Calculated properties

formula, symmetry, method, atomic volume [Å3/atom], experimental value
LiTiPd2, Fm-3m, DFT-r2SCAN, 14, -
K2NiF4-type Ca2GeO4, -, DFT-r2SCAN, 12, "Ca2GeO4 (Pnma): volume 14.46 Å³/atom (295 K, diffraction)"
Ba2CuWO6, I4/mmm, r2SCAN+U, 13, Ba2CuWO6 (I4/m): volume 13.37 Å³/atom (diffraction)
Ag2Al2S3Te, #5, HSEsol, 23, -
BiN7Si4, #216, DFT-r2SCAN, 12, -
B16CsKO4Sc8Ti2, #10, r2SCAN+rVV10, 11, -
Co2Pt3Ga, Immm, DFT-r2SCAN, 14, -
CsSb2V2, #12, r2SCAN+rVV10, 28, -
Sc3In(SH)4S4, P3m1, DFT-r2SCAN, 19, -
Mo2O36Sc17TaTc, #1, DFT-r2SCAN, 11, -
CMn2Zn, #194, DFT-r2SCAN, 11, -
Be2OS, #122, DFT-r2SCAN, 10, -
Sm3Sc(HO2)(SeO4)4(OH)3·4H2O, #1, r2SCAN+rVV10, 11, -
Cu2GeMgSe4, #82, DFT-r2SCAN, 23, -
B12Nb11Re, #6, DFT-r2SCAN, 11, -
IrO6Sr3, #206, r2SCAN+rVV10, 16, -
Cu2La3Sb4, #122, DFT-r2SCAN, 27, -
NiFeZr8Ru7Te8, F-43m, r2SCAN+rVV10, 20, -
Ag4I4S18W9, #5, r2SCAN+rVV10, 23, -
CuInPt2Sn2Ti3, #44, DFT-r2SCAN, 19, -
H4O4Si3, #4, r2SCAN+rVV10, 12, -
AlCr2O6V, #146, DFT-r2SCAN, 9, -
AgBa4Cu5, #11, DFT-r2SCAN, 29, -
C2PbTaZr2, #194, DFT-r2SCAN, 16, -